{"formula": "trigonal Mo1 Pt2 Se4 Te2", "sg": "No. 164", "xc": "r2SCAN", "D(E) averaged from about 0.2 eV below to about 0.2 eV above E_F [states/eV per atom]": 0.310, "spin polarisation near the Fermi level [%]": 60.85, "maximum site-projected spin moment [μB]": 2.292}
{"formula": "orthorhombic Hf1 Sc1 Si1", "sg": "No. 46", "xc": "HSE06", "D(E) averaged from about 0.2 eV below to about 0.2 eV above E_F [states/eV per atom]": 0.761}
{"formula": "orthorhombic Cu1 Si1", "sg": "No. 71", "case": "under 10 GPa", "xc": "AM05", "D(E) averaged from about 0.2 eV below to about 0.2 eV above E_F [states/eV per atom]": 0.246}
{"formula": "orthorhombic Mg1 Pd5", "sg": "No. 65", "case": "under 4.5 GPa", "xc": "vdW-DF-cx", "D(E) averaged from about 0.2 eV below to about 0.2 eV above E_F [states/eV per atom]": 0.991}
{"formula": "tetragonal Mo1 Sc2 Zn5", "sg": "No. 107", "xc": "LDA", "D(E) averaged from about 0.2 eV below to about 0.2 eV above E_F [states/eV per atom]": 0.780}
{"formula": "monoclinic Na2 Te5", "sg": "No. 12", "xc": "PBEsol", "D(E) averaged from about 0.2 eV below to about 0.2 eV above E_F [states/eV per atom]": 0.145}
{"formula": "cubic ordered Hf0.5Ti0.5Ta2", "sg": "No. 216", "case": "in the HfZrTa4 lattice", "xc": "HSE06", "D(E) averaged from about 0.2 eV below to about 0.2 eV above E_F [states/eV per atom]": 2.128}
{"formula": "tetragonal tin ditelluride", "sg": "No. 139", "xc": "rev-vdW-DF2", "D(E) averaged from about 0.2 eV below to about 0.2 eV above E_F [states/eV per atom]": 0.617}
{"formula": "orthorhombic Pd2 Pt1 Zr1", "sg": "No. 63", "xc": "HSE06", "D(E) averaged from about 0.2 eV below to about 0.2 eV above E_F [states/eV per atom]": 0.210}
{"formula": "TiAgIn", "sg": "P63/mmc", "xc": "PBEsol+SOC", "D(E) averaged from about 0.2 eV below to about 0.2 eV above E_F [states/eV per atom]": 0.977}
{"formula": "rock-salt InP", "sg": "Fm-3m", "case": "-0.75% uniaxial strain along [111]", "xc": "r2SCAN", "D(E) averaged from about 0.2 eV below to about 0.2 eV above E_F [states/eV per atom]": 0.501, "average band velocity magnitude at E_F [10⁵ m/s]": 7.055, "energy relative to the unstrained structure [meV per atom]": 0.393, "uniaxial tensile stress (negative in compression) [GPa]": -0.775}
{"formula": "GdMnCo4", "sg": "F-43m", "xc": "r2SCAN", "remark": "not the ground state", "D(E) averaged from about 0.2 eV below to about 0.2 eV above E_F [states/eV per atom]": 1.055, "spin polarisation near the Fermi level [%]": -68.55, "maximum site-projected spin moment [μB]": 6.809}
{"formula": "orthorhombic Ge2 Mo1 Ti1", "sg": "No. 44", "xc": "r²SCAN+D3(BJ)-ATM", "D(E) averaged from about 0.2 eV below to about 0.2 eV above E_F [states/eV per atom]": 0.637, "average band velocity magnitude at E_F [10⁵ m/s]": 4.084}
{"formula": "trigonal Hf2 S1 Se2 Te1", "sg": "No. 156", "case": "[11-20] axis strained uniaxially by +1.5%", "xc": "HSE06+D3(BJ)", "D(E) averaged from about 0.2 eV below to about 0.2 eV above E_F [states/eV per atom]": 0.124, "energy relative to the unstrained structure [meV per atom]": 1.873, "uniaxial tensile stress (negative in compression) [GPa]": 1.597}
{"formula": "tetragonal Al2 Fe1 Mn1", "sg": "No. 123", "case": "biaxial ε_∥ = +2%, (100) plane", "xc": "LDA", "D(E) averaged from about 0.2 eV below to about 0.2 eV above E_F [states/eV per atom]": 0.917, "average band velocity magnitude at E_F [10⁵ m/s]": 2.505, "spin polarisation near the Fermi level [%]": -43.84, "maximum site-projected spin moment [μB]": 2.048}
{"formula": "tetragonal diiron boride", "xc": "r²SCAN+rVV10", "D(E) averaged from about 0.2 eV below to about 0.2 eV above E_F [states/eV per atom]": 0.468, "spin polarisation near the Fermi level [%]": -51.49, "maximum site-projected spin moment [μB]": 2.483, "measured": "ordered moment 1.9 μB (tetragonal CuAl2-type, for Fe)"}
{"formula": "orthorhombic B4 Mo3", "sg": "No. 71", "xc": "r²SCAN-L", "D(E) averaged from about 0.2 eV below to about 0.2 eV above E_F [states/eV per atom]": 0.456}
{"formula": "orthorhombic ruthenium monoboride", "sg": "No. 71", "xc": "HISS", "D(E) averaged from about 0.2 eV below to about 0.2 eV above E_F [states/eV per atom]": 0.223, "average band velocity magnitude at E_F [10⁵ m/s]": 8.019}
{"formula": "orthorhombic Pd3 Pt1", "sg": "No. 65", "xc": "r2SCAN", "D(E) averaged from about 0.2 eV below to about 0.2 eV above E_F [states/eV per atom]": 1.919, "average band velocity magnitude at E_F [10⁵ m/s]": 2.722, "direction-averaged Drude plasma frequency [eV]": 6.954, "ρ_0λ averaged over transport directions [10⁻¹⁶ Ω m²]": 4.927, "relative energy vs. the Pm-3m polymorph [meV per atom]": -3.18}
{"formula": "ε-tantalum nitride", "sg": "No. 189", "xc": "HSE06", "D(E) averaged from about 0.2 eV below to about 0.2 eV above E_F [states/eV per atom]": 0.067}
{"formula": "WNi4", "sg": "I4/mmm", "xc": "PBEsol", "D(E) averaged from about 0.2 eV below to about 0.2 eV above E_F [states/eV per atom]": 1.554, "spin polarisation near the Fermi level [%]": -48.36, "G_VRH [GPa]": 95.74, "Hill Young's modulus E_H [GPa]": 253.7, "C11 [GPa]": 376.6, "C12 [GPa]": 157.0, "measured": "WNi4 (alloy, Fm-3m): Young's modulus 253 GPa (film, nanoindentation)"}
{"formula": "LuIrSi3", "sg": "I4mm", "xc": "HSE06", "D(E) averaged from about 0.2 eV below to about 0.2 eV above E_F [states/eV per atom]": 0.193}
{"formula": "tetragonal As4 Cd2 Ge1 Sn1", "sg": "No. 121", "xc": "PBEsol", "D(E) averaged from about 0.2 eV below to about 0.2 eV above E_F [states/eV per atom]": 0.110, "G_VRH [GPa]": 23.44, "Hill Young's modulus E_H [GPa]": 61.88, "C11 [GPa]": 76.26, "C12 [GPa]": 46.43, "C13 [GPa]": 47.09}
{"formula": "tetragonal Ni1 Pt2 Ti1", "sg": "No. 123", "case": "in the ZrPt2Ni lattice", "xc": "r2SCAN", "D(E) averaged from about 0.2 eV below to about 0.2 eV above E_F [states/eV per atom]": 0.391, "average band velocity magnitude at E_F [10⁵ m/s]": 2.386, "maximum site-projected spin moment [μB]": 0.000}